First-principles data

When HoAu2 (I4/mmm) is measured, the volume is 20.15 Å³/atom (diffraction). With r²SCAN, we obtain for HoAu2 (I4/mmm) a volume of 20.5 Å³/atom. As measured, CuFeSe2 (P-42c) has a volume of 21.12 Å³/atom (diffraction). With B3LYP, we obtain for CuFeSe2 (copper iron selenide) (No. 111) a volume of 24.4 Å³/atom. When TmAs (Fm-3m) is measured, the volume is 23.28 Å³/atom (diffraction). Calculations on rock-salt thulium arsenide with r2SCAN+rVV10 yield a volume of 23.1 Å³/atom. In the lab, CuFeS2 (I-42d) shows a volume of 18.22 Å³/atom (diffraction). Calculations on chalcopyrite copper iron sulfide with HSE06+D3 (remark: D3 may have made this false) yield a volume of 17.8 Å³/atom. Calculations on B20 RuGe (No. 198) with PET-OMat (a learned potential that was trained on PBE), at its own relaxed structure and not DFT's yield a volume of 14.6 Å³/atom. As measured, OsSb2 (Pnnm) has a volume of 21.24 Å³/atom (298 K, diffraction). Calculations on OsSb2 (osmium diantimonide) (No. 58) with GGA-PBE yield a volume of 22.1 Å³/atom. In the lab, CuFeO2 (R-3m) shows a volume of 11.41 Å³/atom (diffraction). With r2SCAN+D3, we obtain for delafossite CuFeO2 (R-3m) a volume of 11.2 Å³/atom. Calculations on berndtite (tin disulfide) (No. 164) with PBE0 yield a volume of 26.4 Å³/atom.